Calculated properties

At the PBE level, Mg2SnGeO6 (R3) shows a Voigt–Reuss–Hill shear modulus of 80.59 GPa, a Young's modulus (Voigt–Reuss–Hill average) of 204.7 GPa, a highest Gamma-point phonon wavenumber of the calculated cell of 628.1 1/cm, a mixing enthalpy with respect to R$\bar{3}$ MgSnO$_3$ and R$\bar{3}$ MgGeO$_3$ of 11.26 meV/atom, a ν$_H$ of 0.270 and a polycrystalline longitudinal elastic wave velocity v$_l$ of 7.062 km s⁻¹.
At the PBE level, Ba$_2$ZrTiO$_6$ (Fm$\bar{3}$m, no. 225) shows a cell volume per atom of 14 Å³ per atom.
At the PET-OMAD-S+D3(BJ) (machine-learned potential) level, an atomically thin sheet of ordered Cd$_{0.5}$Mg$_{0.5}$Cl$_2$ (C2/m, no. 12) (1 layer) shows a cleavage energy E$_{cl}$ of 0.3 J m⁻².
At the r2SCAN level, a neutral P-on-As antisite (site 4 of 4) in Ga5PAs4 (Cm) (30-atom cell, from the pure elements) (remark: doubtful: it includes the strain energy of another functional's geometry) shows an E$_f$ of -0.1 eV.
According to PBE, monoclinic HfO$_2$ (001) (5.2 Å film) has a surface energy of 1.2 J m⁻².
At the PBEsol level, an atomically thin sheet of 6R-TaS$_2$ (R3m, no. 160) (1 layer) shows an electron work function of 5.1 eV. Experimentally, TaS2 (P63/mmc) has a work function of 5.6 eV.
According to PBE, LaIrSi$_3$ (100) (I4mm, no. 107) (8.5 Å film) has an electron work function of 4.1 eV.
According to r2SCAN, Nb$_4$Ta$_2$C$_3$ (C2/m, no. 12) has a cell volume per atom of 14 Å³ per atom.
At the PBEsol level, TaAl (110) (P4/mmm, no. 123) (11.9 Å film) shows a DOS within ~0.2 eV of E$_F$ of 0.554 states/eV per atom.
At the PET-OMat-S (machine-learned potential) level, a neutral Bi vacancy (site 1 of 2) in Na$_2$AgBi$_3$S$_6$ (P$\bar{1}$, no. 2) (24-atom cell, from the pure elements) shows an E$_f$ of 2.8 eV.
According to r2SCAN, a Ba atom occupying a La lattice site (site 2 of 2) in C-type La$_2$O$_3$ (1 in 16) has an energy of substitution of 4.6 eV.
According to PBE0@PBE, the (110) surface of zinc-blende CdSe (F-43m) (6.5 Å film) has an electron affinity of 3.5 eV. Experimentally, CdSe (wurtzite, P63mc) has an electron affinity of 4.95 eV (300 K).
According to LDA, HfTiO4 (I-4m2) has a mass density of 6.535 g/cc, a mean nearest-neighbor separation of 1.963 Å and an average distance from Hf to its 6 nearest neighbors of 2.039 Å. Measurements on HfTiO4 (Pbcn) find a density of 7.21 g/cm³.
At the HSE06@PBE level, a neutral Cl vacancy in CsICl$_2$ (R$\bar{3}$m, no. 166) (32-atom cell) (remark: doubtful) shows a theoretical widest band gap in the vicinity of the Fermi level of 1.895 eV.
According to PET-OMAD-S+D3(BJ) (machine-learned potential), InAl$_2$P$_3$ (010) (Imm2, no. 44) (5.9 Å film) has a surface energy of 1.3 J m⁻².
At the WC level, SnSi$_2$CGe$_2$ (I$\bar{4}$m2, no. 119) (remark: doubtful) shows a DOS within ~0.2 eV of E$_F$ of 0.314 states/eV per atom.
At the revTPSS level, HfSn3O8 (Pmmm) shows a theoretical widest band gap in the vicinity of the Fermi level of 1.457 eV and a theoretical E$_{gap}$ (HOMO-LUMO) of 1.457 eV.
According to PBE0@PBE, CdHgBe$_2$S$_4$ (P3m1, no. 156) has a theoretical band-gap energy of 2.6 eV.
According to PBEsol, a neutral Al-on-Cu antisite in PtCuAl3 (P3m1) (30-atom cell, from the pure elements) has an E$_f$ of 1.4 eV.
According to PBEsol, Ag$_2$Ga$_2$Se$_3$S (C2, no. 5) has a theoretical band-gap energy of 0.5 eV.
At the LDA level, a Se atom occupying a Cl lattice site in CsHClF (Ima2, no. 46) (1 in 8) (remark: doubtful: it includes the strain energy of another functional's geometry) shows an energy of substitution of 3.4 eV.
According to r2SCAN, Zn$_3$SeS$_2$ (Imm2, no. 44) has an average distance from S to its 4 nearest neighbors of 2.340 Å.
According to LDA, a sheet of TaSnSe4 (P2/m) (2 layers) has a DOS within ~0.2 eV of E$_F$ of 0.417 states/eV per atom.
According to SevenNet-0 (machine-learned potential), Li$_2$FCl (P3m1, no. 156) has a ΔE$_f$ of -2.3 eV atom⁻¹.
According to AM05, SbAs (R3m, no. 160) has a highest Gamma-point phonon wavenumber of the calculated cell of 202.4 1/cm.
At the r²SCAN+D3(BJ) level, La3LuO6 (Cm) (remark: doubtful: it includes the strain energy of another functional's geometry) shows a ΔE$_f$ of -3.7 eV atom⁻¹.
According to PBE, ordered FeSe$_{0.5}$Te$_{0.5}$ (P$\bar{6}$m2, no. 187) (remark: without LO-TO splitting) has a highest-frequency Γ mode without LO–TO splitting of 190 1/cm.
According to PBE, a Cd substitutional in Au (Im$\bar{3}$m, no. 229) (1 in 32) (remark: doubtful) has an energy of substitution of -0.3 eV.
At the r2SCAN level, AlIn2Ga3Sb6 (C222) shows a DOS within ~0.4 eV of E$_F$ of 0.359 states/eV per atom.
At the PET-OMat-S (machine-learned potential) level, RuPt4 (Immm) shows a ΔE$_f$ of 0.0 eV atom⁻¹.
At the rev-vdW-DF2 level, Mn2P2As3Br2Cl (Cm) shows an average distance from Cl to its 2 nearest neighbors of 2.442 Å and an average distance from Br to its 2 nearest neighbors of 2.599 Å.
According to HSE06@PBE, Te$_8$Se (100) (C2, no. 5) (14.8 Å film) has a VBM depth below vacuum of 4.9 eV.